Within GGA-PBEsol, CoCu3Sn4 (P-3m1) is found to have an a-axis lattice constant of 4.013 Å, a c-axis lattice parameter of 10.17 Å, a D_calc of 8.484 g/cm³, an average nearest-neighbor distance of 2.569 Å and a separation of the closest pair of atoms of 2.506 Å.
Measurements on TiSi2 (Fddd) find a work function of 3.95 eV. Within GGA-PBEsol, C54-titanium disilicide(100) (6.0 Å film) is found to have an E_vac − EF of 4.02 eV.
The (11-20) surface of ferroelectric LiTaO3 (R3c) (5.1 Å film) was studied in GGA-PBE, where its ionisation energy equals 6.26 eV.
An isolated sheet of monoclinic SnGeSe2 (#11) (2 layers) was studied in SCAN, where its theoretical band gap Eg equals 0.94 eV.
A neutral Sc vacancy defect in tetragonal AlScN2 (#123) (32-atom cell) was studied in r2SCAN meta-GGA (remark: doubtful: the moment doesn't fit the electron count, so bands are partly filled on this k-mesh), where its net spin magnetic moment per cell equals 0.750 μB and its largest local spin magnetic moment μ_spin equals 0.271 μB.
An isolated sheet of CdI2-type iron(II) iodide (4 layers) was studied in rev-vdW-DF2 (remark: not the ground state), where its mean density of states in a window of roughly ±0.2 eV centred on EF equals 1.105 states/eV per atom, its spin polarisation near the Fermi level equals -96.73 % and its largest local spin magnetic moment μ_spin equals 3.361 μB.
A substitutional Fe impurity at the Mo site in hexagonal MoTaS2Se2 (#187) (under -3% of biaxial strain in the (0001) plane (on the ordered crystal's own axes), 1 in 4) was studied in PW91 (remark: doubtful: it includes the strain energy of another functional's geometry), where its substitution energy equals 2.81 eV.
The (001) surface of ZrTiO4 (P2/c) (12.7 Å film) was studied in GGA-PBEsol, where its conduction band minimum below the vacuum level equals 3.86 eV.
Within GGA-PBEsol, trigonal PbSbAsO6 (#149) is found to have an energy relative to the composition-weighted average of PbAs2O6 and PbSb2O6 in their P-31m forms of 12.63 meV per atom.
Within revPBE, cubic AgMg(110) (#221) (9.1 Å film) (remark: doubtful) is found to have a mean density of states in a window of roughly ±0.2 eV centred on EF of 0.445 states/eV per atom.
Within MACE-MPA-0 (machine-learned potential), a neutral As-on-Ga antisite (next to 4 P) in orthorhombic AlGa2P2As (#44) (30-atom cell, from the pure elements) is found to have a formation energy E_f of 1.96 eV.
Within HSE06@PBE, monoclinic Mg2GeSiN4 (#4) is found to have a theoretical band gap Eg of 4.89 eV.
An isolated sheet of Cr2IBr5 was studied in vdW-DF2 (remark: doubtful), where its conduction band minimum below the vacuum level equals 4.64 eV.
Within PBE+D3, tetragonal Hg4MgS5(100) (#119) (8.3 Å film) is found to have a conduction band minimum below the vacuum level of 4.21 eV.
Experimentally, VTe2 (P-3m1) has a work function of 4.7 eV (film, 1 layer, (001) face, 300 K, synchrotron photoemission). A sheet of 1T-VTe2 (P-3m1) (1 layer) was studied in DFT-LDA, where its E_vac − EF equals 4.81 eV.
The (001) surface of ZnSnO3 (C2/m) (17.7 Å film) was studied in rigid-ion Morse (force field), where its surface energy equals 1.07 J m⁻².
An isolated sheet of 1T-platinum diselenide (#164) (3 layers) was studied in DFT-LDA (remark: doubtful), where its E_vac − EF equals 4.86 eV.
The (001) surface of theta-Al2O3 (C2/m) (11.0 Å film) was studied in GGA-PBE, where its average nearest-neighbor distance equals 1.778 Å, its film thickness t from the outermost nuclear positions equals 9.934 Å and its separation of the closest pair of atoms equals 1.716 Å.
When SrTiO3 (Pm-3m) is measured, the volume is 11.91 Å³/atom (diffraction). cubic strontium titanate was studied in LAK, where its volume per atom equals 12.3 Å3/atom.
Within GGA-PBE, the (110) surface of B2 RuTi (Pm-3m) (8.7 Å film) is found to have a mean density of states in a window of roughly ±0.2 eV centred on EF of 0.741 states/eV per atom.
tetragonal Rh2MgO4 (#141) was studied in r2SCAN meta-GGA, where its theoretical maximum gap around the Fermi energy equals 1.560 eV and its theoretical gap between the highest occupied and lowest unoccupied levels equals 1.560 eV.
Within LDA (VWN), orthorhombic ScCu(010) (#63) (19.8 Å film) is found to have a mean density of states in a window of roughly ±0.2 eV centred on EF of 0.904 states/eV per atom.
trigonal WRbCs3SeO6 (#143) was studied in DFT-LDA, where its energy relative to the composition-weighted average of Cs4WSeO6 and Rb4WSeO6 in their P3 forms equals -2.242 meV per atom.
Within PET-MAD-S 1.6 (machine-learned potential), orthorhombic TiVGe2 (#71) is found to have a volume per atom of 15.2 Å3/atom.
Within rSCAN, a substitutional Bi impurity at the Te site (site 3 of 8) in monoclinic Mo3TiTe8 (#6) (6.25% Bi) is found to have a mean density of states in a window of roughly ±0.4 eV centred on EF of 0.472 states/eV per atom.
Within GGA-PBEsol, a neutral Al vacancy (next to 4 As) in Al3PAs2 (I-4m2) (30-atom cell) is found to have a net spin magnetic moment per cell of 1.045 μB and a largest local spin magnetic moment μ_spin of 0.080 μB.
phenacite-type germanium nitride(0001) (4.6 Å film) was studied in PBE0@PBE, where its theoretical smallest valence-to-conduction band gap at the same k-point equals 2.407 eV.
Within PET-OMat-S (machine-learned potential), monoclinic Sn2Ga2Ni3 (#12) is found to have a lowest zone-center optical phonon frequency (negative if imaginary) of 67.15 cm-1.
B11 AgZr(110) (4.9 Å film) was studied in EAM (force field), where its surface energy equals 1.33 J m⁻².
The (11-20) face of rhombohedral dicalcium nitride (Ca2N) (#166) (8.9 Å film) was studied in r2SCAN meta-GGA, where its mean density of states in a window of roughly ±0.2 eV centred on EF equals 0.308 states/eV per atom.
monoclinic PtHfSe4 (#10) was studied in PET-MAD-S 1.6+D3(BJ) (machine-learned potential), where its volume per atom equals 23.1 Å3/atom.
Within PET-OMat-S (machine-learned potential), monoclinic MoWGe2Si2(110) (#12) (6.0 Å film) is found to have a surface energy of 1.72 J m⁻².